Computed values

Compound; Space group; Case; Functional; Remark; Result; observed
GeSi3C3Sn; P3m1; -1.6% uniaxial strain along [11-20]; PBE+D3(BJ); -; calculated VBM–CBM gap 0.00 eV; -
orthorhombic ordered Hf0.25Ti0.75Si; Pmmm; 5 GPa; PBEsol; -; calculated VBM–CBM gap 0.00 eV; -
rhombohedral HgZnC2O6; R-3; -; MACE-MPA-0 (machine-learned potential); without LO-TO splitting; maximum zone-center phonon frequency (no LO-TO splitting) 1333 cm⁻¹; -
monoclinic Hf2Ti3Mo3N8; Pm; uniaxial [001] strain of +1%; PBE; -; "unit-cell edge length a 6.077 Å; cell parameter along the b axis 3.041 Å; c-axis lattice parameter 9.139 Å; ρ_calc 8.854 g cm⁻³; avg. NN distance rNN 2.119 Å; smallest first-neighbour distance of nitrogen 2.082 Å"; -
ScSbTe3; -; two-dimensional structure; PBEsol; -; E_vac − E_VBM 5.24 eV; -
SrAg2As2; P4/nmm; on the lattice of SrPt2As2; PBEsol; doubtful; DOS within ~0.2 eV of EF 0.373 states/eV per atom; -
tetragonal K2Mg2SbBi; P4mm; -; PBE+D3(BJ); -; E_f -0.58 eV per atom; -
hexagonal GeO2; P6422; -; r2SCAN; -; volume 16.4 Å³/atom; GeO2 (P42/mnm): volume 9.21 Å³/atom (diffraction)